First-principles data

TiNbMo (space group P3m1), tungsten on the molybdenum site (WMo), 1 in 9 / HSE (remark: doubtful: it includes the strain energy of another functional's geometry) / substitution energy E_sub 0.2 eV
Zr2SSe3 (space group Pmn21), 2D form, 4 layers / HSEsol / calculated lowest direct bandgap 1.018 eV
Mn2NiO8 (space group P-3) / HISS / largest local spin magnetic moment μ_spin 1.673 μ_B
BaSrAg2Zn2 (space group P-3m1) / PET-OMAD-S (machine-learned potential) / K0 38 GPa
Nb2Rh3Zn (space group P4/mmm) / r²SCAN / volume per atom 15 Å3/atom
Hf2TaNbC4 (space group R-3m), neutral Nb vacancy, 32-atom cell, from the pure elements / HSE (remark: doubtful: it includes the strain energy of another functional's geometry) / ΔEf 7.4 eV
CuAlF6 (space group R-3), (11-20) facet, 4.8 Å film / r²SCAN / net spin moment 0.0 μB per atom
Ta3Ni4 (space group I4/mmm), (100) surface, 6.3 Å film / HSE / calculated bandgap 0.0 eV
Ti3ZnC2 (space group P63/mmc) / r²SCAN+D3(BJ)-ATM / DOS within ~0.4 eV of EF 0.429 states/eV per atom
BiSb2Te4 (space group R-3m), neutral antisite antimony on the tellurium sublattice (SbTe) (3-fold site), 28-atom cell / vdW-DF2 (remark: doubtful) / DOS within ~0.4 eV of EF 0.397 states/eV per atom
Zn4CdS3Se2 (space group Immm) / r²SCAN / avg. distance from Zn to its 6 NNs 2.616 Å
Sr2In2Al (space group C2/m), (001) facet, 10.5 Å film / GGA-PBEsol / calculated bandgap 0.0 eV
Sc5In3N8 (space group P4mm) / HSE / calculated maximum bandgap in the neighbourhood of the Fermi energy 1.187 eV / calculated energy of the lowest unoccupied state relative to the highest occupied state 1.187 eV
CdZn3S3Se (space group Pmm2), arsenic on the selenium site (AsSe), 1 in 4 / r²SCAN / lattice parameter a 3.918 Å / lattice parameter b 3.888 Å / c-axis lattice parameter 11.38 Å / mean distance between the dopant and its 4 nearest neighbours 2.408 Å / volume change per atom -0.101 %
InPO4 (space group I41/amd), neutral indium vacancy defect (VIn), 36-atom cell, from the pure elements / GGA-PBEsol / ΔEf 9.2 eV
SrCa3Hf4O12 (space group Pm), indium on the calcium site (InCa) (site 2 of 3), 1 in 6 / HSE / lattice parameter a 5.622 Å / lattice parameter b 8.044 Å / c-axis lattice parameter 5.761 Å / mean distance between the dopant and its 8 nearest neighbours 2.735 Å / volume change per atom 0.480 %
W3TaMo2Al2 (space group Pmm2) / HSEsol / calculated bandgap 0.0 eV
CdI2-type SnSe2, vanadium on the tin site, 25% V / HSEsol (remark: doubtful: the moment doesn't fit the electron count, so bands are partly filled on this k-mesh) / calculated energy of the lowest unoccupied state relative to the highest occupied state 0.000 eV / total magnetization of the cell 1.81 μ_B / largest local spin magnetic moment μ_spin 1.865 μ_B
ZnCdIn2Ga2Se4Te4 (space group C2) / HSE / electron band mass 0.17 m_0
Pt2Al3 (space group P-3m1), zirconium on the platinum site (ZrPt), 1 in 18 / HISS / DOS within ~0.4 eV of EF 0.187 states/eV per atom
Hf3S2SeTe3 (space group P31m) / HSE06+D3(BJ) / calculated maximum bandgap in the neighbourhood of the Fermi energy 0.319 eV / calculated energy of the lowest unoccupied state relative to the highest occupied state 0.319 eV
Mg4Pd2GaAl (space group P-6m2) / r²SCAN / volume per atom 18 Å3/atom
Ti4Co5Ag (space group P4/mmm), (110) facet, 8.4 Å film / r²SCAN / vacuum work function 4.3 eV
Hf2CSe MAX phase, (11-20) facet, 6.8 Å film / HSEsol / DOS within ~0.2 eV of EF 0.441 states/eV per atom
LiAlH4 (space group I41/a), (001) surface, 13.0 Å film / HSEsol / ionisation energy 7.2 eV
Li2RuBr6 (space group R-3) / PBEsol+SOC / largest local spin magnetic moment μ_spin 1.293 μ_B / maximum absolute site-resolved orbital moment m_orb 0.270 μ_B
Hf5S8Se2, neutral Se vacancy in a sheet, 30-atom cell / r²SCAN / height difference Δz between the highest and lowest atoms 3.246 Å / avg. 1NN radial relaxation around the defect (+ outward, − inward) 0.364 Å / maximum displacement of a host atom from its unrelaxed position 0.369 Å
Sn3Sb2As (space group I4/mmm), (001) facet, 17.9 Å film / r²SCAN / surface energy per unit area 0.3 J m-2
Sb2Se3 (space group P21/c), 2D form, 2 layers / TM / ionisation energy 5.2 eV [observed: Sb2Se3 (orthorhombic, Pbnm setting, Pnma): ionisation energy = 5.13 eV ((100) face, XPS valence band edge and secondary electron cut-off)]
Mn3Ga (space group P21/m), lead on the gallium site (PbGa), 1 in 8 / MACE-MPA-0 (machine-learned potential) (remark: doubtful) / substitution energy E_sub 2.0 eV
Ti4AgC3 (space group P63/mmc), gold on the silver site (AuAg), 25% Au / r²SCAN+SOC / DOS within ~0.4 eV of EF 0.420 states/eV per atom
ScHfSn (space group P4/nmm), (100) facet, 10.5 Å film / HSE / calculated bandgap 0.0 eV